| crystal | space group | system | functional | result | experimental value |
|---|---|---|---|---|---|
| Hf2CSb | P63/mmc | - | LAK | electronic DOS in a window of about ±0.2 eV centered on the Fermi energy 0.423 states/eV per atom | - |
| Mn3 Ta2 Ti1 | P4/mmm, tetragonal | - | HSE | calculated band gap 0.0 eV | - |
| As1 Au1 Cs2 | Cmcm, orthorhombic | - | rSCAN | volume 37 Å^3/atom | - |
| Cu1 Ge1 P1 Te1 | R3m, rhombohedral | - | HSE | lowest q = 0 optical phonon frequency ν_opt (minus sign if imaginary) 52.59 cm^-1 | - |
| Br6 Ca1 Cs2 Mn1 | P-3m1, trigonal | - | LDA | largest local spin magnetic moment μ_spin 4.587 Bohr magnetons | - |
| orthorhombic PtSi | Pnma | - | OFR2 | volume 15 Å^3/atom | volume 14.79 Å³/atom (diffraction) |
| Co1 Cu2 Ni1 | C2/m, monoclinic | - | GGA-PBEsol | volume 11 Å^3/atom | - |
| Al1 Bi1 O3 | C2/m, monoclinic | biaxially strained by -1% in the (001) plane | MS1 | total energy per atom referenced to zero strain 1.466 meV/atom; average in-plane stress (tensile positive) -1.610 GPa | - |
| Mo1 Ni3 Ru3 Ti1 | P4mm, tetragonal | - | GGA-PBEsol | volume 13 Å^3/atom | - |
| platinum monoboride (PtB) | P4/nmm, tetragonal | - | TM | electronic DOS in a window of about ±0.2 eV centered on the Fermi energy 0.347 states/eV per atom | - |
| B2 RuAl | Pm-3m | +0.75% biaxial strain in the (110) plane | GGA-PBEsol | volume 13 Å^3/atom | unstrained RuAl (Pm-3m): volume 13.39 Å³/atom (diffraction) |
| Hf2 N4 O1 S1 Ti2 | Amm2, orthorhombic | - | HSE | volume 17 Å^3/atom | - |
| Sr2SiO4 | Fddd | - | GGA-PBEsol | static ε_r 9 | - |
| Ce1 Fe1 Ge3 | I4mm, tetragonal | pressurized to 2.5 GPa | r²SCAN | lowest q = 0 optical phonon frequency ν_opt (minus sign if imaginary) 105.7 cm^-1 | - |
| Al1 Ga1 N3 Sc1 | Imm2, orthorhombic | biaxially strained by -1% in the (001) plane | r²SCAN | longest center-to-vertex distance in the N coordination polyhedron 2.197 Å; out-of-plane strain ε_⊥ for the (001) orientation 0.446 % | - |
| Au1 Cd1 Na1 S2 | P3m1, trigonal | - | GGA-PBEsol | calculated band gap 0.0 eV | - |